DFT results

* Ni₂NbBO₆ (Pnma): r2SCAN+U computed least direct gap 3.34 eV
* LiNbTeO₆ (R3): HSE06 hybrid DFT computed least direct gap 4.26 eV
* In₄SnSe₄ (Pa3̄): HSE06 hybrid DFT computed least direct gap 1.72 eV, computed band gap with spin-orbit coupling 1.57 eV; vs measured: band gap 1.6 eV (powder, diffuse reflectance UV-visible spectroscopy)
* BaHf₄N₆ (C2/m): HSE06 hybrid DFT computed least direct gap 2.31 eV, computed band gap with spin-orbit coupling 2.23 eV
* Ni2GeO4 (Fd-3m): r2SCAN+U computed least direct gap 2.82 eV
* SrPH (Pnma): HSE06 hybrid DFT computed least direct gap 1.61 eV, computed band gap with spin-orbit coupling 1.47 eV, density 3.15 g/cm³, energy above competing phases 9 meV/atom
* CuP2 (P21/c): HSE06 hybrid DFT computed least direct gap 1.55 eV
* orthorhombic terbium cobaltate: HSE06 hybrid DFT (remark: 4f levels left out) computed least direct gap 3.16 eV
* diantimony trisulfide (R3̄m): HSE06+D3 computed least direct gap 0.59 eV, computed band gap with spin-orbit coupling 0.48 eV, density 4.90 g/cm³, energy above competing phases 87 meV/atom; vs measured: Sb2S3 (Pnma): smallest direct gap 1.72 eV (single crystal, optical absorption); Sb2S3 (orthorhombic, Pnma): band gap 1.7 eV (300 K); Sb2S3 (stibnite, Pnma): density 4.63 g/cm³ (calculated from X-ray cell)
* In₂SiS₃ (P1̄): HSE06 hybrid DFT computed least direct gap 2.08 eV
* Ca₃Zr₂O₇ (Cmc2₁): HSE06 hybrid DFT computed least direct gap 5.76 eV, computed band gap with spin-orbit coupling 5.64 eV
* Sr4SiAs4 (P-43n): HSE06 hybrid DFT computed least direct gap 1.73 eV